| Compound | Space group | System | Functional | Remark | Result | expt. |
|---|---|---|---|---|---|---|
| Hf2GeSiTe2 | P-4m2 | - | PET-OMat-S (machine-learned potential) | doubtful: it relaxed to a cell whose proportions differ from the given one's by over 8% | formation energy from the elements -0.70 eV atom⁻¹ | - |
| mercury telluride | P3$_2$21 | - | DFT (r2SCAN) | - | harmonic mean of the directional hole effective masses 0.951 mₑ | HgTe (F-43m): hole mass 0.42 m_e |
| ZrTeO$_4$ | Cmmm | - | PBE0@PBE | - | calculated minimum direct energy gap 3.356 eV | - |
| Pt-Pd-Ni compound PtPdNi$_2$ | P4mm | - | EAM (force field) | - | V/N 12.8 Å³ per atom | - |
| GeHfCSn | P3m1 | - | rev-vdW-DF2 | - | formation energy from the elements 0.40 eV atom⁻¹ | - |
| SnZnO$_2$ (tin zinc oxide) | P4mm | - | DFT-LDA | - | calculated minimum direct energy gap 1.126 eV | - |
| NaInI2O6 | Pc | +1.5% biaxial strain in the (001) plane | DFT (PBEsol) | - | harmonic mean of the directional hole effective masses 1.395 mₑ; total energy per atom referenced to zero strain 1.664 meV/atom; average in-plane stress (σ$_{xx}$ + σ$_{yy}$)/2 (tensile > 0) 0.953 GPa | - |
| SbTiO$_3$ | R3m | - | LAK | - | net magnetization 0.20 μB per atom | - |
| Ba$_2$LaNbO$_6$ (barium lanthanum niobium oxide) | Fm$\bar{3}$m | - | MACE-MPA-0 (machine-learned potential) | - | isotropic aggregate V$_P$ 5.352 km/s; transverse sound velocity v$_t$ of the polycrystalline aggregate 2.445 km/s; Θ$_D$ (elastic) 319.7 K | - |
| NaPbSi | P63/mmc | on the lattice of InPbSi | DFT-LDA | doubtful | density of states within about 0.2 eV of the Fermi energy 0.488 states/eV per atom | - |
| Fe$_4$GeSi$_3$ | R3 | under biaxial strain of +1% in the (0001) plane | DFT (PBEsol) | - | relative change in the (0001) interplanar spacing -0.609 % | - |
| titanium monosilicide | Cmmm | Cmmm starting structure | DFT (PBEsol) | - | density of states within about 0.2 eV of the Fermi energy 0.545 states/eV per atom | - |
| YSc$_2$InN$_4$ (yttrium scandium indium nitride) | I4/mmm | uniaxial strain ε = -0.8% along [110] | DFT (PBEsol) | - | average electron effective mass 0.31 mₑ | - |
| inverse Heusler Mn$_2$CoSi | - | - | DFT (PBE) | doubtful | calculated band gap 0.00 eV | - |
| Cd5S3Se2 | R3m | - | Stillinger-Weber (force field) | - | lowest optical-branch frequency at the BZ center (negative for an imaginary mode) 46.06 cm-1 | - |
| C40 vanadium disilicide | P6$_4$22 | - | MACE-MPA-0 (machine-learned potential) | - | formation energy from the elements -0.49 eV atom⁻¹ | formation enthalpy -122 kJ/mol (298 K, Knudsen effusion mass spectrometry) |
| IrCo5 | Amm2 | - | DFT (PBE) | - | formation energy from the elements 0.02 eV atom⁻¹ | - |
| WZr$_4$C$_5$ (tungsten zirconium carbide) | R$\bar{3}$m | - | DFT (PBE) | - | mass per unit volume 8.123 g/cm3; average nearest-neighbor distance 2.301 Å; unit-cell parameter a 3.276 Å; lattice parameter c 40.17 Å; average nearest-neighbor distance at the 6-coordinate Zr site 2.340 Å | - |
| In2Al3As4Sb | Cm | on the lattice of Ga2Al3As4Sb | PBE0 | - | calculated band gap 2.21 eV | - |
| WC-type niobium nitride | - | P = 3 GPa | DFT (PBEsol) | - | V/N 10.5 Å³ per atom | NbN (P-6m2) at ambient pressure: volume 10.44 Å³/atom (diffraction) |
| Hf$_3$NbC$_4$ (hafnium niobium carbide) | Pm$\bar{3}$m | P = 8 GPa | DFT (r2SCAN) | - | V/N 11.8 Å³ per atom | - |
| LaNdH6 | R-3m | +1.5% biaxial strain in the (0001) plane, other dimensions held | DFT-LDA | - | average nearest-neighbor distance 2.282 Å; shortest La–neighbor distance in the first coordination shell 2.363 Å; maximum first-shell bond length around lanthanum 2.375 Å | - |
| ZrCuSiAs | P4/nmm | under biaxial strain of +2% in the (001) plane | PET-OMAD-S (machine-learned potential) | - | total energy per atom referenced to zero strain 8.869 meV/atom; average in-plane stress (σ$_{xx}$ + σ$_{yy}$)/2 (tensile > 0) 4.422 GPa | - |
| zabuyelite (lithium carbonate) | - | - | DFT (PBEsol) | - | ε$_s$ 5.4 | static permittivity 4.9 (291 K, at 200 kHz) |
| Y2MnCoO6 | P-6m2 | - | SevenNet-l3i5 (machine-learned potential) | not the ground state | V/N 12.8 Å³ per atom | - |
| WReS$_4$ (tungsten rhenium sulfide) | P$\bar{6}$m2 | - | r²SCAN+D3(BJ) | - | unit-cell parameter a 3.197 Å; lattice parameter c 12.17 Å; mass per unit volume 7.683 g/cm3; average nearest-neighbor distance 2.395 Å | - |
| CaSc2HfO6 | P4/mmm | - | DFT (PBE) | - | average electron effective mass 0.63 mₑ | - |
| Sb2Te2S | R3m | - | RPBE+D3 | - | average electron effective mass 0.17 mₑ | - |
| Au-Cu-Sn compound AuCuSn$_2$ | Pmma | - | DFT (r2SCAN) | doubtful: it includes the strain energy of another functional's geometry | formation energy from the elements -0.05 eV atom⁻¹ | - |
| Ba3Ge2 | P43212 | - | PBE+D3(BJ) | - | average electron effective mass 0.60 mₑ | - |
| ε-dititanium nitride | P4$_2$/mnm | uniaxial strain ε = -3% along [100] | GFN1-xTB (tight binding) | - | V/N 12.3 Å³ per atom | unstrained Ti2N (P42/mnm): volume 12.37 Å³/atom (diffraction) |
| Li$_2$ZnO$_2$ (lithium zinc oxide) | P2$_1$/c | - | PW91 | doubtful | harmonic mean of the directional hole effective masses 1.347 mₑ | - |